Computed values

## delafossite CoPdO2 [R-3m]
RPBE results
volume: 11 Å³/atom

## CdYb$_{2}$S$_{4}$ thiospinel
HSEsol results
remark: in its own antiferromagnetic order
magnetic moment: 0.0 μB/atom

## gold(I) iodide [P4$_{2}$/ncm]
PBE+D3 results
formation energy: 0.0 eV/atom
experiment: formation enthalpy 0.2 kcal/mol (298 K)

## FeB-type NiY [Pnma]
PBE0 results
formation energy: -0.4 eV/atom

## potassium red bronze (Mo$_{3}$KO$_{9}$)
r²SCAN+D3 results
volume: 13 Å³/atom
experiment: volume 13.59 Å³/atom (diffraction)

## lime (calcium oxide)
B3LYP results
bulk modulus: 111 GPa
experiment: bulk modulus 114.7 GPa (lime, 298 K, adiabatic, from single-crystal constants)

## 2-manganese tetraphosphide, with r2SCAN cell and atomic positions
HSE06 with spin-orbit coupling results
calculated band gap: 1.5 eV
experiment: MnP4 (monoclinic 8-layer (8L), C2/c): band gap 0.28 eV (single crystal, thermal gap, twice the resistivity activation energy, resistivity vs temperature)

## VAgK$_{2}$S$_{4}$ [Fddd]
vdW-DF-cx results
formation energy: -1.0 eV/atom

## 1T-chromium ditelluride
optB88-vdW results
spin moment of Cr: 2.72 μB

## barium chromate [Pnma]
optB86b-vdW results
bulk modulus: 55 GPa
experiment: bulk modulus 53 GPa (high-pressure X-ray diffraction in methanol-ethanol)

## daubréelite (iron chromium sulfide)
r²SCAN0 results
calculated band gap: 2.8 eV

## YbAs [Fm-3m]
vdW-DF2 results
lattice constant a: 5.986 Å
experiment: a = 5.698 Å (NaCl type)

## full-Heusler VRu$_{2}$Si
vdW-DF-cx results
remark: in its own antiferromagnetic order
magnetic moment: 0.0 μB/atom

## monoclinic bismuth manganite [C2/c]
optB88-vdW results
formation energy: -1.6 eV/atom

## corundum-type Ta$_{2}$Mg$_{4}$O$_{9}$
r²SCAN results
formation energy: -3.1 eV/atom

## hexagonal GaPtMn
LAK results
volume: 16 Å³/atom
experiment: volume 15.08 Å³/atom (diffraction)